[DFT-LDA] In2Al3P2As3 (Cm), neutral Al vacancy (next to 1 As and 3 P), 30-atom cell: average outward displacement of the defect's nearest neighbors = -0.064 Å, largest displacement magnitude among host-lattice atoms = 0.355 Å
[PBE+D3(BJ)] MoSSe (P63mc), two-dimensional (2D) nanosheet, N = 4 layers: cleavage energy = 0.7 J m-2
[GGA-PBEsol] hexagonal NiSb, (10-10) slab, film thickness 13.6 Å: ⟨dNN⟩ = 2.529 Å, film thickness measured between the outermost atomic centers = 12.19 Å, smallest interatomic separation = 2.484 Å
[GGA-PBEsol] HfTaNbC3 (hafnium tantalum niobium carbide) (P3m1), (11-20) slab, film thickness 9.5 Å: ⟨dNN⟩ = 2.164 Å, film thickness measured between the outermost atomic centers = 7.912 Å, smallest interatomic separation = 2.075 Å
[PBE+D3(BJ)] alpha-AlLiO2, (11-20) slab, film thickness 5.7 Å: electron affinity = 2.5 eV
[MACE-MPA-0 (machine-learned potential)] ordered HfSn0.5Ge0.5O4 (Immm): polycrystalline shear modulus in the Voigt-Reuss-Hill approximation = 93.56 GPa, modulus of elasticity (Hill average) = 240.1 GPa, highest phonon frequency at q = 0 for the cell used in the calculation = 751.1 cm⁻¹, ΔE_mix vs. Cmmm HfGeO4 and Cmmm HfSnO4 = 7.021 meV per atom, νH = 0.283, longitudinal wave speed cL in a polycrystal = 6.283 km/s
[GFN1-xTB (tight binding)] Al3InPAs3 (Amm2): ΔE_mix vs. Amm2 In4PAs3 and Amm2 Al4PAs3 = -174.0 meV per atom
[r²SCAN] fluorite-type Ga2Au, (111) slab, film thickness 14.3 Å (remark: doubtful: it includes the strain energy of another functional's geometry): γ_surf = 0.8 J m-2
[SCAN] Sn2Si4C5Ge (P3m1), neutral H interstitial, 36-atom cell, from the pure elements (remark: doubtful: it includes the strain energy of another functional's geometry): E_form = 0.5 eV
[GGA-PBEsol] In3Al2GaN6 (indium aluminum gallium nitride) (Cm), (010) slab, film thickness 5.0 Å: γ_surf = 1.7 J m-2
[rev-vdW-DF2] Ge2Al2S5 (P-3m1): V/N = 19 A^3/atom
[GGA-PBEsol] orthorhombic SnCd2O4: theoretical minimum direct band gap = 0.511 eV
[GGA-PBEsol] L11 CuPt (R-3m): electronic density of states near the Fermi level (within about 0.4 eV) = 0.535 states/eV per atom
[DFT-LDA] SiGeN2O (P21): V/N = 12 A^3/atom
[vdW-DF-cx] Si2N2O (Cmc21), (010) slab, film thickness 5.5 Å: VBM depth below vacuum = 6.4 eV
[DFT-LDA] SnPt2Se6 (R-3) (remark: doubtful: it includes the strain energy of another functional's geometry): ΔEf = -0.4 eV per atom
[GGA-PBE] VCoSi (vanadium cobalt silicide) (Pnma): electronic density of states near the Fermi level (within about 0.4 eV) = 0.745 states/eV per atom
[PET-MAD-S 1.6 (machine-learned potential)] ordered Ga0.5Al0.5Sb0.875As0.125 (R3m): ΔEf = -0.3 eV per atom
[HSEsol] rutile TiO2 (P42/mnm), (100) surface, 9.2 Å film: theoretical E_gap = 4.0 eV; vs observed: bulk TiO2 (rutile, P42/mnm): band gap 3.0 eV
[r2SCAN+D3(BJ)] monoclinic InSe (C2/m), two-dimensional (2D) nanosheet, 1-layer-thick film: cleavage energy = 0.4 J m-2
[rev-vdW-DF2] TiZr2S6 (titanium zirconium sulfide), two-dimensional (2D) nanosheet: VBM depth below vacuum = 6.3 eV
[r²SCAN] 4H-ZnS (P63mc), (10-10) surface, 6.7 Å film (remark: doubtful: it includes the strain energy of another functional's geometry): γ_surf = 0.6 J m-2
[vdW-DF-cx] wurtzite LiCl, (11-20) slab, film thickness 5.9 Å: electron affinity = 1.3 eV
[GGA-PBEsol] sphalerite ZnSe: V/N = 22 A^3/atom; vs observed: volume 22.55 Å³/atom (diffraction)
[PBE+D3(BJ)] ordered In0.5Ga0.5S0.25Se0.75 (P3m1): theoretical maximum gap around the Fermi energy = 0.602 eV, theoretical E_gap (HOMO-LUMO) = 0.602 eV
[r²SCAN] Cu2NiSn (Cmcm), (001) surface, 8.7 Å film (remark: doubtful: it includes the strain energy of another functional's geometry): γ_surf = 1.2 J m-2
[PET-OMat-S (machine-learned potential)] stannite ZnCu2GeSe4, Hg_Cu, 1 in every 8 substituted: energy of substitution = 0.7 eV
[rigid-ion Morse (force field)] rock salt ZnO (Fm-3m), (001) slab, film thickness 13.0 Å: γ_surf = 1.0 J m-2
[GGA-PBE] 1T-CrTe2 (P-3m1): electronic density of states near the Fermi level (within about 0.2 eV) = 0.481 states/eV per atom, average electron speed at the Fermi level = 5.496 10⁵ m/s, spin polarization ratio near the Fermi energy = 43.43 %, maximum site-projected spin moment = 3.150 μ_B
[GGA-PBE] ordered In0.8Ga0.2P (Imm2), (100) slab, film thickness 4.1 Å: VBM depth below vacuum = 5.3 eV
[GGA-PBE] C15 ZrV2 (Fd-3m), Cr substituting for V, 1 in 16: energy of substitution = -0.2 eV
[GGA-PBEsol] AgAlO2 (silver aluminum oxide) (P63/mmc), biaxially strained by +1% in the (0001) plane: theoretical maximum gap around the Fermi energy = 1.579 eV, theoretical E_gap (HOMO-LUMO) = 1.579 eV; vs observed: unstrained AgAlO2 (Pna21): band gap 2.95 eV (powder)